Crystal	Symmetry	System	Method	Volume [Å³ per atom]	observed
Ga3 N20 Ni1 O56	P1, No. 1	-	r²SCAN+rVV10	12.1	-
F6 Ga1 V1	R-3, No. 148	-	r²SCAN+rVV10	11.5	-
Ag2 Cd1 Ge1 S4	Pna2_1, No. 33	-	DFT-r2SCAN	23.1	-
O6 Ru1 Sr2 Ti1	C2/m, No. 12	-	DFT-r2SCAN	12.0	-
Ge2 La1 Mn1	P2_1/m, No. 11	-	DFT-r2SCAN	21.4	-
Ca1 Cr1 O4	I4_1/amd, No. 141	-	DFT-r2SCAN	13.6	volume 13.89 Å³/atom (diffraction)
Ca1 O4 Sc2	Pnma, No. 62	-	r²SCAN+rVV10	11.6	volume 11.80 Å³/atom (diffraction)
Mg5 Pd6 Zr1	Immm, No. 71	-	DFT-r2SCAN	16.3	-
InSbTe3	P21/m	-	r²SCAN+rVV10	32.2	-
Ga1 Mg1 O4 Sc1	R3m, No. 160	-	DFT-r2SCAN	11.2	-
Cu7 Fe1 O32 V8	Cm, No. 8	-	r²SCAN+U+rVV10	10.5	-
BaRhF5	C2/c	-	DFT-r2SCAN	18.1	-
Er5 Ni1 Pb3	P6_3/mcm, No. 193	-	DFT-r2SCAN	25.9	-
C4H4N2S2	P2_1/c, No. 14	-	r²SCAN+rVV10	12.1	volume 12.24 Å³/atom (100 K, diffraction)
Ag1 In31 Se32 Te16	Cm, No. 8	-	r²SCAN+rVV10	33.5	-
CaNi2SiP	P4/nmm	-	DFT-r2SCAN	14.3	-
Ag2 In3 K1	Cmcm, No. 63	-	DFT-r2SCAN	26.2	-
Al5 Co6 Mn1	P-3m1, No. 164	-	DFT-r2SCAN	11.4	-
I2 Se2 V1	C2/m, No. 12	-	r²SCAN+D4	30.0	-
BaAu3In3	Pmmn	-	r²SCAN+rVV10	23.7	-
Fe2Co3Ga	P-3m1	-	DFT-r2SCAN	11.4	-
Co1 Pt15 Se16	Fmmm, No. 69	-	r²SCANh	21.4	-
C3 Cr2 V2	Cmcm, No. 63	-	DFT-r2SCAN	9.4	-
rhombohedral Bi2Te3	-	non-spin-polarized	r²SCAN+rVV10	35.2	Bi2Te3 (R-3m): volume 33.87 Å³/atom (diffraction)